formula, symmetry, theory, result, lab value
monoclinic TaPbF7, "P21/m, #11", r2SCAN + spin-orbit coupling, valence spin splitting 0.00 meV; valence spin splitting coefficient α 0.00 eV Å; conduction spin splitting 0.00 meV; conduction spin splitting coefficient α 0.00 eV Å, -
NbMoSi, P-62m, r²SCAN, nearest neighbours (Mo–Si) 2.45 Å; nearest neighbours (Nb–Si) 2.69 Å, -
orthorhombic ZnAu2Ca2, "Immm, #71", r²SCAN, elastic constant (C44) 20.1 GPa; elastic constant (C55) 23.8 GPa; elastic constant (C66) 38.6 GPa, -
rhombohedral Ta3WP6O24, "R3, #146", r2SCAN+U, site moments (W) 1.51 μB, -
orthorhombic Fr2S2, "Immm, #71", r2SCAN+rVV10 shifted to the HSE06 gap, computed onset above band gap 0.58 eV; onset of direct absorption at 10 per μm 4.15 eV; direct absorption at 589 nm 0.00 per μm; efficiency of an ideal solar cell 0.5 μm thick by direct absorption 6.0 %, -
tetragonal Sn4Pd3IrLa2, "P-4m2, #115", r²SCAN, "electrons per atom (filled shells, La 5d) 2.0; band centre from the Fermi level (filled shells, La 5d) -2.30 eV; electrons per atom (filled shells, La 4f) 0.2; band centre from the Fermi level (filled shells, La 4f) -1.75 eV; electrons per atom (filled shells, Ir 5d) 8.2; band centre from the Fermi level (filled shells, Ir 5d) -2.49 eV", -
orthorhombic Bi2Ca3F, "Pnma, #62", r2SCAN+rVV10, mean Bader basin volume (Ca) 15.0 Å³; mean Bader basin volume (Bi) 53.1 Å³; mean Bader basin volume (F) 15.1 Å³, -
monoclinic Pd2Fe2Zr3As4, "Pm, #6", r²SCAN, formation energy -0.79 eV/atom, -
Pd5Pt2Ag2, P-1, r²SCAN, "sizes of spin moments (with spin-orbit coupling, Pd) 0.07 μB; sizes of spin moments (with spin-orbit coupling, Pt) 0.08 μB; net spin moment (with spin-orbit coupling) 0.48 μB per formula unit", -
umbite (K2ZrSi3O9·H2O), -, r²SCAN, energy above hull 0.0 meV/atom; cohesive energy 5.76 eV/atom; density 2.80 g/cm³, "density 2.79 g/cm³ (umbite, single crystal)"
BaSrPd2As4, Amm2, r²SCAN, nearest neighbours (Pd–As) 2.50 Å; nearest neighbours (Sr–As) 3.32 Å; nearest neighbours (Ba–As) 3.38 Å, -
rhombohedral In2PbNaI6, "R3, #146", r2SCAN+rVV10, mean Bader basin volume (Na) 10.5 Å³; mean Bader basin volume (Pb) 27.4 Å³; mean Bader basin volume (In) 25.7 Å³; mean Bader basin volume (I) 51.7 Å³, -
merwinite (tricalcium magnesium disilicate), -, r²SCAN, mean Bader charge (Ca) 1.62 e; mean Bader charge (Mg) 1.77 e; mean Bader charge (Si) 3.30 e; mean Bader charge (O) -1.65 e, -
La2TeO6, P321, r²SCAN, computed band gap 3.58 eV, "La2TeO6 (P212121): optical gap 4.3 eV (roughly, at an unstated temperature, from a diffuse-reflectance Tauc plot, on a powder)"
monoclinic ReK3Cl2F6, "C2/m, #12", r²SCAN, nearest neighbours (Re–F) 1.88 Å; nearest neighbours (K–F) 2.92 Å; nearest neighbours (K–Cl) 3.09 Å, -
LiBiCu2F8, I422, r²SCAN, electron density of states mass 22 m_e; effective density of conduction states at 300 K 2.6e+21 per cm³; distance to the next conduction band of its spin 0.00 eV; hole mass 31 m_e; hole density of states mass 16 m_e; effective density of valence states at 300 K 1.6e+21 per cm³, -
Nb3V3Rh2, R32, r²SCAN, volume 15.3 Å³/atom, -
monoclinic Sc5MgS6, "C2/m, #12", r²SCAN, volume 17.7 Å³/atom, -
monoclinic C12H8AgN2O4, "P21/c, #14", r2SCAN+rVV10, hole mass (along c) 9.2 m_e; hole mass (along b) 22 m_e, -
orthorhombic Al14ZnSi, "Amm2, #38", r²SCAN, states at the Fermi level per eV per atom of its element (Zn 3d) 0.018; states at the Fermi level per eV per atom of its element (Al 3p) 0.24; states at the Fermi level per eV per atom of its element (Si 3p) 0.24, -
orthorhombic FeCl2F2, "Cmmm, #65", r2SCAN+U+rVV10 shifted to the HSE06 gap, refractive index at long wavelengths 2.75; electronic permittivity 7.56; birefringence at long wavelengths 2.435; birefringence at 589 nm 6.868; onset of direct absorption at 1 per μm 1.82 eV; computed onset above band gap 0.04 eV, -
rhombohedral Fr6PoO6, "R-3, #148", r2SCAN+rVV10, electron effective mass 0.36 m_e, -
orthorhombic Ni3Dy2B6, "Cmmm, #65", r²SCAN, width of hyperbolic range 0.00 eV; mean interband ε2 from 800 to 2500 nm 36, -
tetragonal Rh5La2Sb2, "P4/mmm, #123", r²SCAN, reflectance (450 nm) 49 %; reflectance (550 nm) 52 %; reflectance (633 nm) 56 %; reflectance (650 nm) 56 %, -